Calculations on HgTe (#216) with GGA-PBEsol yield a longitudinal acoustic velocity (polycrystalline average) of 2.781 km s⁻¹, an aggregate shear-wave velocity VS of 1.346 km s⁻¹ and a Debye characteristic temperature from elastic data of 138.2 K. Experiment gives HgTe (F-43m) a longitudinal speed of sound of 2.76 km/s (298 K) and a Debye temperature of 143 K (zincblende, T → 0 limit, from elastic constants, ultrasonic pulse superposition).
With EAM (force field), we obtain for Fe6CoPt (P4/mmm) (+0.8% biaxial strain in the (100) plane) a strain-induced change in total energy of 1.694 meV per atom and an avg. in-plane stress (+ = tension) of 2.902 GPa.
With GGA-PBE, we obtain for antifluorite Li2S a crystal density of 1.639 g/cm^3, a ⟨dNN⟩ of 2.473 Å, a unit-cell parameter a of 5.710 Å and a mean bond length between the S site and its 8 nearest neighbours of 2.473 Å. Measurements on it find a density of 1.64 g/cm³ and a = 5.708 Å (antifluorite).
Calculations on a sheet of MnCrS2Br2 (on the lattice of CoCrS2Br2) with AM05 yield a DOS near EF (about ±0.2 eV) of 0.561 states/eV per atom, an electron spin polarization in an energy window around EF of -21.72 % and a maximum local spin moment of 3.042 μB.
Calculations on TiSiC2 (P3m1) (P3m1 order with 12% unlike pairs) with r²SCAN yield a theoretical electronic band gap of 0.89 eV.
Calculations on Zr2S3Se (#164) with GFN1-xTB (tight binding) (remark: doubtful: it relaxed to a cell whose proportions differ from the given one's by over 8%) yield a second-order elastic constant C33 of 70.05 GPa and a second-order elastic constant C44 of 2.41 GPa.
Calculations on alpha-Ti3AlC2 with r²SCAN yield a DOS near EF (about ±0.4 eV) of 0.298 states/eV per atom, a G_VRH of 138.7 GPa, a Young's modulus (Voigt–Reuss–Hill average) of 326.5 GPa, a second-order elastic constant C11 of 379.2 GPa, a second-order elastic constant C12 of 80.09 GPa and a second-order elastic constant C13 of 70.88 GPa. Experimentally, Ti3AlC2 (P63/mmc) has a shear modulus of 124 GPa (295 K, pulse-echo ultrasound) and a Young's modulus of 304 GPa (polycrystal, fine-grained).
With PET-OMat-S (machine-learned potential), we obtain for AlSc2N3 (Immm) a wavenumber of the lowest-lying optical phonon at the Brillouin zone centre (negative if imaginary) of 24.64 cm^-1.
With MACE-MPA-0 (machine-learned potential), we obtain for sibirskite (CaHBO3) (-2% biaxial strain in the (001) plane) a V/N of 10.8 Å³ per atom. Measurements on unstrained CaHBO3 (P21/c) find a volume of 10.61 Å³/atom (diffraction).
Calculations on TaSiC2 (#186) with PET-MAD-S 1.6 (machine-learned potential) (remark: without LO-TO splitting) yield an ω_max(Γ) of 780 cm^-1.
With LDA+U, we obtain for BaSr2Hf3O9 (#164) a theoretical electronic band gap of 3.51 eV.
Calculations on HfZrSn2S8 (#6) (+2% biaxial strain in the (001) plane, other dimensions held) with HSE06+D3(BJ)-ATM yield a theoretical Eg^dir of 1.972 eV.